Q: What does r²SCAN give for MgHg2Te3 (No. 9)?
A: The calculated VBM–CBM gap is 0.64 eV.

Task: estimate the DD-RSH-CAM result for C2SO4F4 (No. 14).
Answer: calculated VBM–CBM gap 11.14 eV

Q: What does r²SCAN give for defect chalcopyrite MnGa2Se4?
A: The ρ is 4.81 g/cc, the ΔE vs. competing phases is -16 meV per atom and the cohesive energy per atom is 3.51 eV/atom.

Task: estimate the r²SCAN result for Ti4SnO10 (P1) (no spin).
Answer: E_f -3.00 eV/atom

Q: What does r2SCAN+rVV10 give for Ti3Re2Ag (No. 123)?
A: The shear elastic modulus is 65 GPa and the Young's modulus (Y) is 174 GPa.

Q: What does HSEsol give for Cs10SbAsS8Cl4 (No. 44)?
A: The E_f is -1.34 eV/atom.

Q: What does r2SCAN+rVV10 give for AgZnGaTe3 (Cm)?
A: The ρ is 5.86 g/cc, the ΔE vs. competing phases is 16 meV per atom and the cohesive energy per atom is 2.91 eV/atom.

Task: estimate the r²SCAN result for La2MnSb4 (No. 115).
Answer: cell volume per atom 29.6 A^3/atom

Task: estimate the PBE0 result for Ca3CdTi8F40 (No. 8).
Answer: ρ 2.80 g/cc and ΔE vs. competing phases 25 meV per atom

Task: estimate the r2SCAN+U, scaled to measurement result for Ca3Al3TaSi2O14 (P321).
Answer: r2SCAN+U-derived photon energy of Mn(II) emission 2.02 eV

Task: estimate the r²SCAN result for the Bi4InSe7(001) surface (No. 12).
Answer: molecular H2O adsorption energy (DFT, r2SCAN) -0.44 eV

Task: estimate the r²SCAN result for NdThCo4 (No. 47) (remark: 4f moments left out).
Answer: net magnetic moment μ 0.00 μB/atom

Task: estimate the r2SCAN+rVV10 result for the zinc self-interstitial (Zn(i)) in Zn4TeSe3 (No. 160).
Answer: binding energy Eb of one inserted Zn atom -2.55 eV, single-Zn insertion potential -1.28 V, change in cell volume induced by one extra zinc atom 17.4 Å3 and M_tot(host cell + one Zn atom) − M_tot(host cell) 0.00 μB

Task: estimate the r²SCAN result for Ti2Be17 (No. 166).
Answer: B0 130 GPa

Q: What does r2SCAN+rVV10 give for MgAl2GeN4 (I-42m)?
A: The shear elastic modulus is 109 GPa and the Young's modulus (Y) is 274 GPa.

Task: estimate the r²SCAN result for hexagonal WSi2 (P6222).
Answer: E_f -0.24 eV/atom
Measurements on WSi2 (tetragonal, I4/mmm) find a formation enthalpy of -92.9 kJ/mol.

Task: estimate the r2SCAN+rVV10 result for rhombohedral Sb.
Answer: ρ 6.60 g/cc, cohesive energy per atom 2.80 eV/atom and DOS at EF 0.074 per eV per atom
In experiments on it, the density is 6.68 g/cm³ (alpha (grey), rhombohedral, 298 K) and the cohesive energy is 2.7 eV per atom (sublimation energy).

Q: What does r²SCAN give for the Zr6N(11-23) surface (No. 164)?
A: The E_vac − EF is 3.21 eV.

Task: estimate the HSE result for GeTa2O6 (No. 15).
Answer: calculated VBM–CBM gap 3.42 eV

Task: estimate the r2SCAN+rVV10 result for Rb2PbO2 (No. 2).
Answer: cell volume per atom 24.5 A^3/atom

Task: estimate the r2SCAN+rVV10 result for the (110) surface of Cs2AgBiBr6 (Fm-3m).
Answer: semi-local DFT electron affinity (EA) 4.29 eV and semilocal ionization energy 5.88 eV
When Cs2AgBiBr6 (cubic double perovskite (elpasolite), Fm-3m) is measured, the ionisation energy is 6.22 eV (film, ultraviolet photoelectron spectroscopy).

Q: What does r²SCAN give for Ti3NbAs2 (No. 107)?
A: The calculated VBM–CBM gap is 0.00 eV.

Q: What does r²SCAN give for the IrGe4(10-11) surface (No. 152)?
A: The γ_surf is 0.94 J/m^2.

Q: What does r2SCAN with spin-orbit coupling give for MgSb2Te4 (R-3m)?
A: The signed inversion gap at the r2SCAN level (positive if normal, negative if inverted) is 0.35 eV.